First-principles data

We ran PBE+D3(BJ) on a neutral Inᵢ center in cadmium indium gallium oxide Cd₂InGa₃O₈ (space group R-3m) (supercell of 28 atoms) and found that its calculated maximum gap around the Fermi energy is 0.225 eV and its calculated energy of the lowest unoccupied state relative to the highest occupied state is 0.000 eV.
In experiments on SnS1.25Se0.75 (alloy, P-3m1), the optical gap is 1.71 eV (300 K, piezoreflectance). We ran r2SCAN meta-GGA on ordered SnS₁.₂₅Se₀.₇₅ (space group R3m) and found that its calculated maximum gap around the Fermi energy is 0.970 eV and its calculated energy of the lowest unoccupied state relative to the highest occupied state is 0.970 eV.